DFT results

DFT-r2SCAN run on sodium aluminum silicide NaAlSi (P4/nmm) finished: average volume per atom = 20.6 Å3/atom [measured: volume 21.03 Å³/atom (diffraction)]
r²SCAN+D4 run on AtO3H (P212121) finished: formation energy from the elements = -0.60 eV per atom
DFT-r2SCAN run on sodium barium gold oxide NaBa2AuO4 (P4/mmm) finished: bulk modulus B = 85 GPa
r²SCAN+rVV10 run on CsK2As7P4 (P-1) finished: maximum Brillouin figure of merit n⁷p²/(ρv) = 9626.9 10⁻⁹ m² s/kg, pressure coefficient of the mean refractive index = 127.14 10⁻³ per GPa
DFT-PBEsol run on platinum aluminum germanide PtAlGe (Pnma) finished: formation energy from the elements = -0.65 eV per atom
r²SCAN with the coupling to phonons run on lithium barium cadmium germanide Li2BaCd2Ge2 (R-3m) finished: electronic heat capacity coefficient γel (r2SCAN functional) = 5.68 mJ/(mol K²)
r²SCAN, static, by perturbation theory run on GaPO4 (I-4) finished: powder average of the second-order non-linear coefficient d at zero frequency = 1.08 pm/V, largest zero-frequency second-harmonic coefficient d for co-polarized fields = 1.47 pm/V
r²SCAN+rVV10 run on Ca4SbCl5 (C2/m) finished: net magnetization = 0.00 μB per atom
DFT-HSE06 run on cesium bismuth tantalum oxide CsBiTa2O7 (Pmc21) finished: electronic contribution to the dielectric constant = 3.94, frequency of the lowest-lying optic mode at the zone centre = 37 1/cm, maximum zone-center phonon frequency with LO-TO splitting = 961 1/cm
r²SCAN+rVV10 run on HfTaTe (P4/nmm) finished: formation energy from the elements = -0.52 eV per atom
DFT-PBEsol run on DyGeBO5 (P31) finished: average volume per atom = 11.0 Å3/atom
DFT-r2SCAN run on Li2TiCl6 (P-31m) finished: pressure coefficient of the mean refractive index = 28.17 10⁻³ per GPa, maximum stress-optic coefficient = 12.45 per TPa, largest longitudinal-mode acousto-optic figure of merit = 19.67 10⁻¹⁵ s³/kg, maximum Brillouin figure of merit n⁷p²/(ρv) = 1019.1 10⁻⁹ m² s/kg
r²SCAN+D4 run on BiAl2Te2 (P-3m1) finished: average volume per atom = 33.4 Å3/atom
PBEsol with the coupling to phonons run on intermetallic LiPdGa2 (Fm-3m) finished: γ = 2.90 mJ/(mol K²)
DFT-r2SCAN run on cesium thallium bismuth fluoride Cs2TlBiF6 (Fm-3m) finished: net magnetization = 0.00 μB per atom
r²SCAN+rVV10 run on cesium lanthanum zinc telluride CsLaZnTe3 (Cmcm) finished: static εr = 11.0
DFT-HSE06 run on In2ZrCl6 (Fm-3m) finished: theoretical band gap = 3.67 eV
r²SCAN+rVV10 run on LiBaF3 (Pm-3m) finished: highest Γ-point phonon frequency without LO–TO splitting = 393 1/cm, position of the strongest IR band = 393 1/cm, relative contribution of the strongest band to the total infrared intensity = 48 %, IIR of the most intense line = 655 km/mol per formula unit, total IR intensity per unit volume = 22.10 km/mol per Å³
DFT-r2SCAN run on K2LiInAs2 (Cmce) finished: formation energy from the elements = -0.73 eV per atom
r²SCAN, of the electrons alone, at long wavelengths run on Tl2HgGeTe4 (I-42m) finished: birefringence magnitude = 0.190, index of refraction (n) = 3.760
r²SCAN+rVV10 run on Tl3MoO4(HSeO3)·2H2O (P1) finished: energy relative to competing phases = 23 meV per atom
r²SCAN+rVV10 run on Rb2GeTe2Se (C2/m) finished: pressure coefficient of the mean refractive index = 98.67 10⁻³ per GPa, maximum stress-optic coefficient = 168.3 per TPa, largest longitudinal-mode acousto-optic figure of merit = 585.19 10⁻¹⁵ s³/kg, maximum Brillouin figure of merit n⁷p²/(ρv) = 1689.2 10⁻⁹ m² s/kg
r²SCAN+rVV10 run on KTl2TaSe4 (I-42m) finished: theoretical density = 6.39 g/cm^3, energy relative to competing phases = -6 meV per atom, cohesive energy of the solid = 3.99 eV per atom
r²SCAN+rVV10 run on copper tungsten sulfide Cu2WS4 (P-42m) finished: net magnetization = 0.00 μB per atom
DFT-r2SCAN run on rhodium arsenide RhAs2 (P21/c) finished: static εr = 32.3
DFT-r2SCAN run on potassium magnesium phosphide KMgP (P4/nmm) finished: electronic contribution to the dielectric constant = 5.34, frequency of the lowest-lying optic mode at the zone centre = 108 1/cm, maximum zone-center phonon frequency with LO-TO splitting = 365 1/cm, lowest polar phonon frequency = 115 1/cm, static birefringence = 0.45
DFT-HSE06 run on Sc2Zr4O2Se9 (C2/m) finished: theoretical min. direct gap = 1.40 eV
DFT-HSE06 run on mercury tantalum oxide HgTaO3 (P-31m) finished: formation energy from the elements = -2.14 eV per atom
DFT-r2SCAN run on intermetallic ScMg2Zr2 (I4/mmm) finished: average volume per atom = 23.3 Å3/atom
HSE06+D3 run on triclinic TlSbS2 finished: theoretical band gap = 1.70 eV [measured: band gap 1.56 eV (300 K, indirect, reflectivity)]
r²SCAN+rVV10 run on titanium indium nitride TiIn12N2 (P-3m1) finished: theoretical density = 7.28 g/cm^3, cohesive energy of the solid = 3.28 eV per atom, D(EF) = 0.347 per eV per atom
r²SCAN+rVV10 run on Zr2CH2 (P-3m1) finished: theoretical density = 6.13 g/cm^3, energy relative to competing phases = -126 meV per atom, cohesive energy of the solid = 5.80 eV per atom, D(EF) = 0.13 per eV per atom